Within LDA, monoclinic BaSe$_{2}$ (C2/c) is found to have a theoretical min. direct gap of 0.435 eV. Within r2SCAN, tetragonal CdZnGeSe$_{4}$ (I$\bar{4}$) ([100] axis strained by +2.4%, remaining dimensions unchanged) is found to have an E$_{strain}$ of 2.779 meV per atom and a uniaxial stress (+ tensile, − compressive) of 1.428 GPa. Within HSE06, tetragonal Mg$_{2}$LaPtGa (I4mm) (remark: doubtful: it includes the strain energy of another functional's geometry) is found to have an enthalpy of formation of -0.74 eV/atom. Within HSE06, rhombohedral Ge$_{5}$SSe$_{3}$Te (R3m) is found to have a theoretical band-gap energy of 0.53 eV. trigonal MgAgCl$_{3}$ (P$\bar{3}$1m) (ε$_{biax}$ = -1.2% in the (11$\bar{2}$0) plane) was studied in HSEsol, where its theoretical min. direct gap equals 4.545 eV. TiP-type ZrAs (P63/mmc) (+1.8% shear strain between [11-20] and [0001]) was studied in WC, where its DOS within ~0.2 eV of E$_{F}$ equals 0.322 states/eV per atom. Within PBEsol, tetragonal Pt$_{2}$AuCu$_{3}$ (P4/mmm) (remark: without LO-TO splitting) is found to have a maximum zone-center phonon frequency (no LO-TO splitting) of 214 cm⁻¹. HfV5W2 (I4/mmm) was studied in PET-MAD-S 1.6 (machine-learned potential), where its volume equals 15.0 Å3/atom. Within HSE06, tetragonal Cd$_{3}$IrAu$_{2}$ (P4/mmm) is found to have a theoretical band-gap energy of 0.00 eV. Within HSE06, tetragonal Nb$_{5}$Fe (P4/mmm) (ε$_{biax}$ = +0.8% in the (001) plane) is found to have a theoretical band-gap energy of 0.00 eV. Within LDA+U, AgNdNi4 (F-43m, No. 216) (remark: doubtful: the run may have ended in a false, metastable or unconverged electronic or spin state) is found to have a net spin moment of 0.28 μB per atom. Within LDA, hexagonal Mg$_{3}$RuGa$_{3}$Ge$_{2}$ (P$\bar{6}$2m) is found to have a theoretical band-gap energy of 0.00 eV. ScSi2 (P21/m) was studied in LDA, where its DOS within ~0.4 eV of E$_{F}$ equals 0.389 states/eV per atom. tetragonal CaIr$_{2}$Ge$_{2}$ (I4/mmm) was studied in r2SCAN, where its theoretical band-gap energy equals 0.00 eV. Within PBEsol, hexagonal Al$_{3}$PAs$_{2}$ (P6$_{3}$mc) (-3% strain applied along the [1$\bar{1}$00] axis) is found to have a volume of 21.7 Å3/atom. HgTe (P3221) (+3.6% shear strain between [11-20] and [0001]) was studied in optB88-vdW, where its E$_{strain}$ equals 2.028 meV per atom and its shearing stress equals 0.544 GPa. Within HSE06, orthorhombic Ba$_{6}$NaCd$_{2}$In$_{3}$ (Immm) (ε$_{biax}$ = -1% in the (010) plane) is found to have a volume of 39.5 Å3/atom. Within PBEsol, monoclinic Pd$_{10}$MgZn (C2/m) is found to have a wavenumber of the lowest-lying optical phonon at the Brillouin zone centre (negative if imaginary) of 99.14 cm⁻¹. Within PBEsol, argutite (GeO$_{2}$) (+1.6% strain applied along the [001] axis) is found to have a volume of 9.5 Å3/atom. Experimentally, unstrained GeO2 (P42/mnm) has a volume of 9.23 Å³/atom (diffraction). Li2MgZnAs2 (P-4m2) was studied in HSE06, where its theoretical band-gap energy equals 1.60 eV. orthorhombic LaYCu$_{2}$In$_{6}$ (Amm2) was studied in mBEEF, where its DOS within ~0.2 eV of E$_{F}$ equals 0.272 states/eV per atom. Within HSEsol, orthorhombic Au$_{3}$Ag$_{4}$ (Immm) (+2.4% strain applied along the [010] axis) is found to have a volume of 16.9 Å3/atom. monoclinic Ta$_{2}$VCrCo$_{2}$ (C2/m) was studied in PBEsol+SOC, where its DOS within ~0.2 eV of E$_{F}$ equals 1.409 states/eV per atom. Within HSE06, trigonal In$_{2}$GaAlP$_{4}$ (P3m1) is found to have a wavenumber of the lowest-lying optical phonon at the Brillouin zone centre (negative if imaginary) of 50.59 cm⁻¹.